Calculated properties

DFT-PBEsol run on Ti3W3Al2C4 (No. 156) finished: DOS within ~0.4 eV of EF = 0.378 states/eV per atom
GLLB-SC run on CdBr2, sheet, on the lattice of CdCl2 finished: calculated energy band gap = 5.47 eV
DFT-PBEsol run on SnO2 (No. 122) (remark: without LO-TO splitting) finished: highest-frequency Γ mode without LO–TO splitting = 787 cm^-1; vs lab value: SnO2 (rutile, P42/mnm): highest zone-centre phonon = 779.5 cm⁻¹ (powder, 80 K, Raman spectroscopy)
DFT-PBEsol run on Ta3Si4C5Ge2 (No. 8) finished: DOS within ~0.4 eV of EF = 0.258 states/eV per atom
PET-OMat-S (machine-learned potential) run on NbWMo2 (Cmm2), +3% uniaxial strain along [100] finished: cell volume per atom = 16.7 Å3/atom
DFT-PBE run on MgHgF4 (No. 65), +1.6% biaxial strain parallel to (100) finished: low-frequency dielectric constant = 8.4
WC run on TiNbN2 (No. 123), -0.8% biaxial strain parallel to (001) finished: DOS within ~0.2 eV of EF = 0.456 states/eV per atom, avg. Fermi velocity vF = 7.895 10⁵ m/s, E_strained − E_unstrained = 3.066 meV atom⁻¹, average in-plane stress (σxx + σyy)/2 (tensile > 0) = -5.916 GPa
DFT-PBE run on Nb2Cu (No. 123) finished: DOS within ~0.2 eV of EF = 0.732 states/eV per atom, avg. Fermi velocity vF = 4.277 10⁵ m/s
DFT (LDA) run on WMo3S8 (P-6m2) finished: lowest zone-centre optic mode frequency (negative when imaginary) = 23.57 cm^-1
r2SCAN+rVV10 run on ScBN2 (No. 187) (remark: doubtful: it includes the strain energy of another functional's geometry) finished: ΔHf = 0.21 eV per atom
DFT-PBE run on Pt2Ni2GeSi3 (No. 6) finished: distance from nickel to the closest atom in its first coordination shell = 2.310 angstrom, distance from Ni to its farthest first-shell neighbor = 2.983 angstrom
PBE0@PBE run on Se5Te (No. 5), -1.5% biaxial strain parallel to (010) finished: calculated energy band gap = 1.45 eV
DFT (LDA) run on ZrWSi4 (No. 22), using the TiWSi4 cell parameters finished: DOS within ~0.2 eV of EF = 0.293 states/eV per atom
CHGNet 0.3.0 (machine-learned potential) run on SrAg2Hg (Cmcm), +3.6% uniaxial strain along [001] finished: E_strained − E_unstrained = 1.918 meV atom⁻¹, uniaxial tensile stress (negative in compression) = 0.678 GPa
DFT-PBEsol run on RbYTiO4 (No. 107) (remark: doubtful) finished: direction-averaged hole mass mh (harmonic mean) = 3.621 mₑ
WC run on MoRuSi (No. 189) (remark: doubtful: it includes the strain energy of another functional's geometry) finished: ΔHf = -0.36 eV per atom
PBE+D3(BJ) run on LuTe (No. 187) finished: ΔHf = -1.17 eV per atom
rigid-ion Morse (force field) run on BaSrTi2O6 (P4/mmm), +2.4% biaxial strain in the (100) plane finished: cell volume per atom = 12.7 Å3/atom
PBE0 run on Na6SbBi (No. 187), uniaxial strain ∥ [0001]: -1% finished: calculated smallest direct gap = 1.256 eV
DFT-r2SCAN run on V2Mo2Ge3Si5 (Amm2), on the lattice of Nb2Mo2Ge3Si5 finished: DOS within ~0.4 eV of EF = 0.364 states/eV per atom
DFT-PBEsol run on GeSi2O6 (C2), +0.8% uniaxial strain along [100] finished: cell volume per atom = 13.1 Å3/atom
DFT-PBEsol run on LaPt4In (F-43m), -0.5% biaxial strain in the (001) plane finished: cell volume per atom = 18.5 Å3/atom
DFT (LDA) run on PtAgPb (No. 74) finished: DOS within ~0.2 eV of EF = 0.646 states/eV per atom
DFT-PBEsol run on InAlO3 (R3m), -3% biaxial strain in the (11-20) plane, other dimensions held finished: calculated smallest direct gap = 2.839 eV